crystal & space group & case & method & remark & result & experiment \\
\hline
In6GaP3As4 & R3m & - & PET-OMat-S (machine-learned potential) & - & formation energy -0.24 eV per atom & - \\
Br5I3O2W2 & P1, no. 1 & - & r²SCAN+rVV10 & - & volume 28.3 Å³ per atom & - \\
GdNiO3 & R-3c & - & PET-OMat-S (machine-learned potential) & without LO-TO splitting & highest zone-center phonon 586 cm⁻¹ & - \\
Ga4N3P & P3m1, no. 156 & - & MACE-MPA-0 (machine-learned potential) & - & lowest optical phonon at the zone centre (negative if imaginary) 73.37 cm⁻¹ & - \\
As4La2Ni3Pd & C222, no. 21 & - & r2SCAN & - & volume 17.9 Å³ per atom & - \\
AlLaNiPt & R3m, no. 160 & - & r²SCAN+rVV10 & - & density of states within about 0.2 eV of the Fermi level 0.577 states/eV per atom; mean Fermi velocity 4.786 10⁵ m/s & - \\
TaNb5C3 & Cm & - & AM05 & - & density of states within about 0.4 eV of the Fermi level 0.477 states/eV per atom & - \\
AsGa5NP3 & R3m, no. 160 & - & MACE-MPA-0 (machine-learned potential) & - & formation energy -0.29 eV per atom & - \\
MgNiSc & I4mm, no. 107 & - & PET-OMat-S (machine-learned potential) & without LO-TO splitting & highest zone-center phonon 290 cm⁻¹ & - \\
ordered ZrTe0.75Se0.25 & C2, no. 5 & - & PBEsol & - & bulk modulus 112 GPa & - \\
GeSc3Se2 & Immm, no. 71 & -1.5% [100] uniaxial strain & HSE12 & without LO-TO splitting & highest zone-center phonon 272 cm⁻¹ & - \\
TaIr5 & C2/m & - & MACE-MPA-0 (machine-learned potential) & - & lowest optical phonon at the zone centre (negative if imaginary) 95.66 cm⁻¹ & - \\
Li2ZnBr2Cl2 & Cmm2 & - & SG4 & - & formation energy -1.37 eV per atom & - \\
CSn11 & P3m1, no. 156 & - & r²SCAN+SOC & - & density of states within about 0.4 eV of the Fermi level 0.189 states/eV per atom & - \\
orthorhombic zinc silicon nitride & Pna2_1, no. 33 & ε_biax = -1% in the (001) plane & PBEsol & - & energy relative to the unstrained cell 3.005 meV/atom; mean in-plane stress, positive in tension -4.767 GPa & - \\
C3GeSi4 & Pmm2, no. 25 & ε_biax = +2% in the (001) plane & r2SCAN & - & calculated band gap 0.00 eV & - \\
CaF6InNa & P3, no. 143 & - & TASK & - & electron effective mass 0.76 electron masses & - \\
AlAs2B & Pmm2, no. 25 & ε_biax = +1.5% in the (001) plane & HSE06 & - & calculated smallest direct gap 0.800 eV; energy relative to the unstrained cell 4.481 meV/atom; mean in-plane stress, positive in tension 2.644 GPa & - \\
BaAuIn3 & I4mm & -1% biaxial strain in the (110) plane & optPBE-vdW & - & density of states within about 0.2 eV of the Fermi level 0.421 states/eV per atom; energy relative to the unstrained cell 1.517 meV/atom; mean in-plane stress, positive in tension -0.758 GPa & - \\
L12 Pt3Zn & Pm-3m, no. 221 & - & r2SCAN & - & density of states within about 0.2 eV of the Fermi level 0.837 states/eV per atom; mean Fermi velocity 4.633 10⁵ m/s & - \\
CdPbSn2Te4 & P2/m, no. 10 & - & PBEsol & - & volume 30.6 Å³ per atom & - \\
GeTiV & I4/mmm, no. 139 & +1% [100] uniaxial strain & r2SCAN & - & lowest optical phonon at the zone centre (negative if imaginary) 132.8 cm⁻¹ & - \\
LiSTl & P3m1, no. 156 & - & MACE-MPA-0 (machine-learned potential) & - & bulk modulus 16 GPa & - \\
potassium azide & R-3m, no. 166 & [1-100]–[11-20] shear strain: +6.75% & r²SCAN+D3(BJ)-ATM & - & static dielectric constant 4.1 & unstrained KN3 (I4/mcm): static permittivity = 6.9 \\
ordered Ga0.25Al0.75N & Pm, no. 6 & - & r²SCANh & - & calculated band gap 4.89 eV & Ga0.25Al0.75N (alloy, P63mc): band gap = 5.2 eV (film, doped, 295 K, photoluminescence) \\
Al6N8SiZn & P-42m, no. 111 & - & PBEsol & doubtful & hole mass (harmonic mean over directions) 1.088 m_e & - \\
B2CuTi2 & Cmmm, no. 65 & - & PBEsol & without LO-TO splitting & highest zone-center phonon 859 cm⁻¹ & - \\
Ba2CdO3 & Immm, no. 71 & - & mBJ & - & electron effective mass 0.47 electron masses & - \\
Cl6CsNa2Y & R3, no. 146 & - & r²SCAN+D3(BJ)-ATM & - & calculated band gap 5.72 eV & - \\
B19 IrW & Pmma, no. 51 & - & SCAN+rVV10 & doubtful: it includes the strain energy of another functional's geometry & formation energy -0.35 eV per atom & - \\
GaPt5 & Cmmm, no. 65 & - & WC & - & density of states within about 0.2 eV of the Fermi level 0.870 states/eV per atom & - \\
ordered WSi0.75Ge1.25 & Imm2, no. 44 & under 15 GPa pressure & PBEsol & without LO-TO splitting & highest zone-center phonon 398 cm⁻¹ & - \\